Simulation summary

compound & symmetry & system & theory & remark & computed band gap [eV] & observed \\
\hline
Cu$_{2}$PbSeS$_{2}$ & Cc & same cell size and shape as Cu$_{2}$GeSeS$_{2}$ & PBEsol & - & 0.00 & - \\
CdSbO2F & P21/m & +2% uniaxial strain along [010], other dimensions held & HSEsol & - & 2.99 & - \\
Mn2Pd3Al & P4mm & no spin & vdW-DF2 & - & 0.00 & - \\
ZnIn3AsSe4 & P1 & P1 order with 39% unlike pairs & HSE06 & - & 1.56 & - \\
Hf$_{3}$S$_{5}$Se & Cm & shear strain of +2.25% between the [010] and [100] directions & r²SCAN & - & 1.23 & unstrained Hf3S5Se (alloy, P-3m1): band gap 1.73 eV (300 K, optical absorption edge) \\
TiTa$_{2}$C & Cmmm & - & HSE06 & - & 0.00 & - \\
CoNiInSb & Pmma & +3% isotropic strain within the (100) plane & HSE06 & - & 0.00 & - \\
α-tin & Fd$\bar{3}$m & - & HSE06 & - & 0.00 & band gap 0.0 eV (α (gray tin), zero-gap) \\
CuCo5 & Cmmm & +0.75% biaxial strain in the (100) plane & HSE06 & - & 0.00 & - \\
YNi$_{2}$Zn & Pmma & shear strain of +3.6% between the [100] and [001] directions & OFR2 & - & 0.00 & - \\
LaRuZn4 & F-43m & - & rev-vdW-DF2 & - & 0.00 & - \\
InGeP & P3m1 & -1.5% biaxial strain in the (0001) plane & HSE06 & - & 0.93 & - \\
β-arsenic telluride & R$\bar{3}$m & +2.4% uniaxial strain parallel to [0001] & rev-vdW-DF2 & - & 0.17 & unstrained As2Te3 (monoclinic, C2/m): band gap 1.0 eV (0 K) \\
Li$_{8}$Si & I4/mmm & - & PBEsol & - & 0.00 & - \\
Pb$_{3}$Sn$_{3}$S$_{2}$Se$_{4}$ & P$\bar{3}$m1 & - & HSE06 & - & 0.25 & - \\
VMoB$_{3}$ & Amm2 & Amm2 site ordering, fraction of unlike pairs = 39% & HSE06 & - & 0.00 & - \\
In$_{3}$Al$_{2}$P$_{2}$N$_{2}$As & Pm & +3% uniaxial strain parallel to [001] & HSE06 & - & 0.00 & - \\
HfFeCoIn & F$\bar{4}$3m & same cell size and shape as TiFeCoIn & r²SCAN & doubtful & 0.00 & - \\
MoNbCN & C2/m & - & HSE06 & - & 0.00 & - \\
Ge4SSe6Te & P3m1 & - & HSE06+D3(BJ) & - & 0.00 & - \\
ZrPt$_{6}$Cu & P4/mmm & - & HSE06 & - & 0.00 & - \\
In2AlSe4 & I-42m & - & HSE06 & - & 0.00 & - \\
KAlTe2 & P42/m & - & PBEsol & - & 1.80 & - \\
SrRu$_{2}$O$_{6}$ & P$\bar{3}$1m & +1.5% isotropic strain within the (11$\bar{2}$0) plane & LDA & - & 0.00 & unstrained SrRu2O6 (P-31m): band gap 0.4 eV (single crystal, 10 K, Ru L3 RIXS) \\
KSeO$_{4}$ & P$\bar{1}$ & - & N12-SX & - & 5.50 & - \\
Au$_{2}$InPd$_{7}$Sn$_{2}$ & Cm & same cell size and shape as Au$_{2}$AgPd$_{7}$Sn$_{2}$ & r²SCAN & - & 0.00 & - \\
Ta$_{8}$In & I4/mmm & - & HSE06 & - & 0.00 & - \\
ordered Sn$_{0.125}$Ge$_{0.625}$Si$_{0.25}$ & Pmm2 & - & LDA & - & 0.00 & - \\
zinc-blende cadmium sulfide & - & uniaxial [110] strain of +3%, laterally clamped & HSE06 & - & 1.97 & unstrained CdS (sphalerite, F-43m): band gap 2.42 eV (298 K) \\
ordered Sr$_{0.5}$Ca$_{0.5}$Sn$_{0.5}$Ge$_{0.5}$Se$_{2}$ & P1 & - & HISS & doubtful: the cells may differ in a second way, such as a distortion that only some of them made, so their differences needn't come from the stated change & 2.28 & - \\
CS2 & P42/mnm & at 3 GPa & DD-r2SCANH & - & 4.00 & - \\
C$_{28}$H$_{14}$O$_{6}$ & P2$_{1}$/c & - & rVV10 & - & 0.42 & - \\